Task: estimate the r2SCANh result for ordered Hf0.25Zr0.75S1.5Se0.5 (R-3m).
Answer: volume per atom 24.2 Å³/atom

Q: What does DFT (PBEsol) give for PbSiGe2 (Pmm2) (-1.5% (001) biaxial strain)?
A: The volume per atom is 25.6 Å³/atom.

Q: What does vdW-DF3-opt2 give for C5H14ClN3 (P21/c) (pressure: 8 GPa) (remark: doubtful: the cell isn't fully relaxed)?
A: The volume per atom is 6.5 Å³/atom.
In experiments on C5H14ClN3 (P21/c) at ambient pressure, the volume is 8.91 Å³/atom (120 K, diffraction).

Task: estimate the rev-vdW-DF2 result for YSeCl (Pmmn).
Answer: volume per atom 28.4 Å³/atom

Q: What does HSE06+D3 give for C2H7ClN4O4S (P-1)?
A: The volume per atom is 10.6 Å³/atom.
Measurements on C2H7ClN4O4S (P-1) find a volume of 11.04 Å³/atom (295 K, diffraction).

Task: estimate the DFT (PBEsol) result for CsGeSb (P63mc).
Answer: volume per atom 35.3 Å³/atom

Task: estimate the DFT (PBEsol) result for CeIrAl4Sn2 (P4/mmm).
Answer: volume per atom 20.8 Å³/atom

Task: estimate the DFT (PBEsol) result for low quartz (silicon dioxide).
Answer: volume per atom 12.9 Å³/atom
In experiments on it, the volume is 12.56 Å³/atom (298 K, diffraction).

Task: estimate the DFT (r2SCAN) result for HfMnRhNi (F-43m).
Answer: volume per atom 15.0 Å³/atom

Task: estimate the MS-B86bl result for CuAl2 (copper dialuminide) (I4/mmm).
Answer: volume per atom 14.5 Å³/atom
In experiments on CuAl2 (I4/mcm), the volume is 14.96 Å³/atom (diffraction).

Q: What does hybrid DFT (HSE06) give for Sc2Se3 (scandium(III) selenide) (Immm)?
A: The volume per atom is 34.0 Å³/atom.

Q: What does DFT (r2SCAN) give for RbKCsP (P63mc)?
A: The volume per atom is 40.7 Å³/atom.